NaCaSb (space group #62)
functional: r2SCAN
mean atomic volume: 29.1 Å³/atom

ThCuSbSe (space group P21/c)
functional: r2SCAN
mean atomic volume: 23.5 Å³/atom

TiCrPt4 (space group #47)
functional: PBEsol
mean atomic volume: 14.5 Å³/atom

MnPtGa (space group #216)
functional: r2SCAN
mean atomic volume: 17.7 Å³/atom
measured: MnPtGa (P63/mmc): volume 15.08 Å³/atom (diffraction)

Ga4GeSb2Se (space group I-42m)
functional: r2SCAN+rVV10
mean atomic volume: 26.0 Å³/atom

TiSbO2 (space group Pm)
functional: r2SCAN+U+rVV10
mean atomic volume: 16.0 Å³/atom

CoAl3O6 (space group R32)
functional: r2SCAN+U
mean atomic volume: 8.5 Å³/atom

KMn2H5 (space group #65)
functional: r2SCAN
mean atomic volume: 11.2 Å³/atom

BiSnCl5 (space group P21/c)
functional: r2SCAN
mean atomic volume: 30.6 Å³/atom

HfGeF8 (space group #57)
functional: r2SCAN+rVV10
mean atomic volume: 11.6 Å³/atom

Li8Mn3Ge4O15 (space group Cm)
functional: r2SCAN+U
mean atomic volume: 11.2 Å³/atom

Mg3Ru2 (space group #213)
functional: r2SCAN
mean atomic volume: 16.5 Å³/atom
measured: volume 16.68 Å³/atom (293 K, diffraction)

LiCd2AuS4 (space group #65)
functional: r2SCAN
mean atomic volume: 19.9 Å³/atom

InMoO4(O2) (space group P21/m)
functional: r2SCAN+rVV10
mean atomic volume: 16.2 Å³/atom

CaB4 (space group #127)
functional: r2SCAN
mean atomic volume: 10.4 Å³/atom

NaAgFe2S4 (space group #7)
functional: r2SCAN
mean atomic volume: 22.3 Å³/atom

LaScHfO5 (space group #19)
functional: r2SCAN
mean atomic volume: 13.1 Å³/atom

Cs7(CN)Br6 (space group Cm)
functional: r2SCAN
mean atomic volume: 37.5 Å³/atom

La2FeRhTe6 (space group P21/c)
functional: r2SCAN+rVV10
mean atomic volume: 27.1 Å³/atom

MoCu6 (space group #2)
functional: r2SCAN
mean atomic volume: 12.1 Å³/atom

SrCoO2 (space group Fdd2)
functional: r2SCAN+U
mean atomic volume: 14.0 Å³/atom

In3N (space group #156)
functional: r2SCAN
mean atomic volume: 21.4 Å³/atom

BaZn4O5 (space group #82)
functional: r2SCAN
mean atomic volume: 13.6 Å³/atom

VO2 (space group #29)
functional: r2SCAN+U
mean atomic volume: 9.8 Å³/atom
measured: VO2 (P21/c): volume 9.79 Å³/atom (diffraction)